TaWMo (I4mm), neutral H interstitial defect, pure-element reservoirs, 27-atom supercell by DFT (PBEsol) (remark: doubtful) → energy of formation 0.14 eV
Lu3GaO6 (R-3), Cd incorporated on the Ga sublattice (site 2 of 2), 1 of 4 replaced by r2SCAN meta-GGA → total spin magnetic moment of the cell 1 Bohr magnetons, maximum site-projected spin moment 0.101 Bohr magnetons
4Hb-TaSe2 by DFT-LDA (remark: doubtful: it includes the strain energy of another functional's geometry) → heat of formation -0.83 eV/atom
orthorhombic GeS (Pnma), sheet, number of layers: 3 by rev-vdW-DF2 → cleavage energy Ecl 0.53 J/m²
beta-HgS, (110)-oriented surface, d_slab = 6.3 Å by DFT (PBEsol) → mean distance to the closest neighbouring atom 2.490 angstrom, distance between the top and bottom atomic planes of the slab 4.459 angstrom, shortest interatomic distance d_min 2.464 angstrom
vacancy-ordered double perovskite Rb2PtBr6, neutral vacant Br site, pure-element reservoirs, 36-atom supercell by MACE-MPA-0 (machine-learned potential) → energy of formation 1.42 eV
TiO, (10-11) film, thickness: approx. 7 Å by DFT (PBEsol) → density of states within about 0.2 eV of the Fermi energy 0.545 states/eV per atom
β-MoSi2 (P6_222), vanadium incorporated on the Mo sublattice, dopant: V, 16.7% by DFT (PBE) → calculated E_LUMO − E_HOMO 0.000 eV
CuSnO2 (P4mm), sheet, number of layers: 3 by PBE+D3(BJ) → cleavage energy Ecl 0.44 J/m²
GaN, (10-10)-oriented surface, d_slab = 8.3 Å by r²SCAN+D4 → IP 5.85 eV; vs lab value: GaN (P63mc): ionisation energy = 7.5 eV (p-type; sum of electron affinity and band gap)
ordered In0.75Al0.25As (Pmm2) by DFT (PBE) → lattice constant a 4.282 angstrom, unit-cell parameter b 8.581 angstrom, c lattice constant 6.053 angstrom
PdNi (P-6m2) by DFT (PBEsol) → density of states within about 0.4 eV of the Fermi energy 1.614 states/eV per atom, spin polarization around the Fermi energy -64.92 %, maximum site-projected spin moment 0.805 Bohr magnetons
CdI2-type PtSe2, sheet, number of layers: 1 by DFT-LDA → calculated band gap Eg 1.28 eV; vs lab value: PtSe2 (1T, P-3m1): optical gap = 0.75 eV (few layers, 2 layers, 300 K, spectroscopic ellipsometry)
ordered K3AuSi1.5Ge2.5 (Pm) by r2SCAN meta-GGA → heat of formation -0.27 eV/atom
ordered Ge0.5Si2Sn0.5C2 (P3m1), neutral vacant Si site (site 3 of 4), supercell size: 30 atoms by GFN1-xTB (tight binding) → density of states within about 0.4 eV of the Fermi energy 0.275 states/eV per atom
Ta5NbC3 (P1), neutral Ta vacancy (site 2 of 5), 36-atom cell, from the pure elements by rev-vdW-DF2 (remark: doubtful: it includes the strain energy of another functional's geometry) → energy of formation 5.56 eV
SiO2 (C2), As substituting for O (site 5 of 5), 1 in 24 by SCAN → calculated max. energy gap near EF 2.502 eV, calculated E_LUMO − E_HOMO 1.803 eV; vs lab value: undoped SiO2 (amorphous, fused silica): band gap = 9.0 eV (298 K)
rhombohedral WS2, sheet, number of layers: 1 by DFT-LDA (remark: doubtful) → orientationally averaged effective hole mass (harmonic average) 0.404 mₑ
ordered Zr0.25Ti0.75Si0.75Ge0.25 (Pm), neutral vacant Si site (site 2 of 3), pure-element reservoirs, 32-atom supercell by DFT (PBE) → energy of formation 2.64 eV
monoclinic Ga2S3, Cl incorporated on the S sublattice (site 3 of 3), 1 of 18 replaced by r2SCAN meta-GGA → calculated max. energy gap near EF 1.652 eV, calculated E_LUMO − E_HOMO 0.000 eV; vs lab value: undoped Ga2S3 (α, monoclinic, Cc): optical gap = 3.44 eV
Ni3Fe, (111) film, thickness: approx. 8 Å by DFT (PBE) → density of states within about 0.2 eV of the Fermi energy 0.827 states/eV per atom, maximum site-projected spin moment 2.912 Bohr magnetons
cubic InN, (110)-oriented surface, d_slab = 8.9 Å by DFT (PBE) → specific surface energy 1.27 J/m²
TaSbNbAsO10 (Amm2) by DFT-LDA (remark: doubtful: the cell and its end members may not have kept one structure) → Ta2NbAsO10–Sb2NbAsO10 mixing energy (Amm2 endmembers as reference) -2.774 meV per atom
wurtzite BN, (11-20)-oriented surface, d_slab = 6.4 Å by WC → IP 6.53 eV
CoNiSi2As2 (R3m) by DFT (PBE) → density of states within about 0.2 eV of the Fermi energy 0.457 states/eV per atom
WSe2, neutral Se-on-W antisite in a sheet, supercell size: 36 atoms by HSE03 → electron affinity χ 4.51 eV
Ti2CN (R-3m), B incorporated on the C sublattice, 1 of 7 replaced by vdW-DF-C09 → density of states within about 0.4 eV of the Fermi energy 0.293 states/eV per atom
ordered InP0.5As0.5 (R3m), (11-20)-oriented surface, d_slab = 8.5 Å by DFT (PBEsol) → mean distance to the closest neighbouring atom 2.559 angstrom, distance between the top and bottom atomic planes of the slab 7.077 angstrom, shortest interatomic distance d_min 2.515 angstrom
WMoC (R3m) by PET-OMat-S (machine-learned potential) → heat of formation -0.05 eV/atom
polar orthorhombic ZrO2, (100)-oriented surface, d_slab = 10.5 Å by rSCAN (remark: doubtful: a label or description may not fit the structure that was computed) → IP 7.70 eV
Nb3CN2 (Amm2), neutral N-on-C antisite, supercell size: 30 atoms by DFT (PBE) → density of states within about 0.4 eV of the Fermi energy 0.374 states/eV per atom
Janus PtSSe (P3m1), sheet, number of layers: 2 by PBE+D3(BJ) (remark: doubtful) → IP 5.69 eV